Computed values

Compound	Symmetry	Method	Result	measured
orthorhombic NaClO4	Cmcm	PBE0	calculated minimum direct band gap 8.90 eV; ρ_calc 2.44 g cm⁻³; E_compound − E_competing phases 100 meV atom⁻¹	density 2.5 g/cm³ (orthorhombic, single crystal)
NaBaVS4	Ama2, orthorhombic	DFT (PBE)	calculated minimum direct band gap 1.29 eV	-
lithium orthotantalate	Pmn21, orthorhombic	hybrid DFT (HSE06)	calculated minimum direct band gap 7.21 eV; ρ_calc 4.90 g cm⁻³; E_compound − E_competing phases 29 meV atom⁻¹	Li3TaO4 (alloy, Fm-3m): smallest direct gap 4.95 eV (diffuse reflectance)
AlHTe	I-4, tetragonal	hybrid DFT (HSE06)	calculated minimum direct band gap 3.62 eV	-